tetragonal Sr3Ti2SnO9 [P4/mmm], phosphorus-on-oxygen substitution (site 1 of 4), substitution level 1/18 by GGA-PBE (remark: doubtful: the moment doesn't fit the electron count, so bands are partly filled on this k-mesh) => calculated widest gap in the density of states around E_F 1.313 eV, calculated electronic gap between occupied and empty levels 0.000 eV
triclinic CaFeP2O7 [P-1], neutral missing oxygen atom (site 7 of 7), supercell of 44 atoms by HSE (remark: doubtful) => calculated widest gap in the density of states around E_F 3.359 eV
brookite (TiO2) by HSE => calculated widest gap in the density of states around E_F 3.884 eV, calculated electronic gap between occupied and empty levels 3.884 eV [measured: band gap = 3.0 eV (brookite)]
orthorhombic GaAlAsSb [Pmm2] by revPBE+D3(BJ) => calculated widest gap in the density of states around E_F 0.235 eV, calculated electronic gap between occupied and empty levels 0.235 eV
rhombohedral CoAlO3 [R-3] by PBEsol0 => calculated widest gap in the density of states around E_F 5.136 eV, calculated electronic gap between occupied and empty levels 5.136 eV
tetragonal ordered Sn0.5Si0.5O2 [P-42_1m], neutral tin antisite on the silicon site, supercell of 24 atoms by HSEsol => calculated widest gap in the density of states around E_F 4.365 eV, calculated electronic gap between occupied and empty levels 4.365 eV
trigonal Cd6S5Se [P3m1] by r²SCAN+D4 => calculated widest gap in the density of states around E_F 1.269 eV, calculated electronic gap between occupied and empty levels 1.269 eV
cubic AgSbO3 [Fd-3m], gold-on-silver substitution, substitution level 1/8 by HSE => calculated widest gap in the density of states around E_F 1.460 eV, calculated electronic gap between occupied and empty levels 1.460 eV [measured: undoped AgSbO3 (Fd-3m): band gap = 2.3 eV (powder, spectroscopic ellipsometry)]
monoclinic LaYNb2O8 [C2], rhenium-on-niobium substitution (site 2 of 2), substitution level 1/4 by r²SCAN => calculated widest gap in the density of states around E_F 1.940 eV, calculated electronic gap between occupied and empty levels 1.191 eV
monoclinic MgGeO3 [C2/m], neutral germanium antisite on the magnesium site, supercell of 30 atoms by PBE+D3(BJ) => calculated widest gap in the density of states around E_F 1.516 eV, calculated electronic gap between occupied and empty levels 1.195 eV [measured: undoped MgGeO3 (Pbca): optical gap = 5.68 eV (polycrystal, 295 K, diffuse reflectance)]
B3N2P [Cm] by GFN1-xTB (tight binding) => calculated widest gap in the density of states around E_F 2.667 eV, calculated electronic gap between occupied and empty levels 2.667 eV
orthorhombic CrO3 [Ama2], chlorine-on-oxygen substitution (site 3 of 3), substitution level 1/24 by r²SCAN => calculated widest gap in the density of states around E_F 1.642 eV, calculated electronic gap between occupied and empty levels 0.060 eV [measured: undoped CrO3 (Ama2): optical gap = 2.0 eV]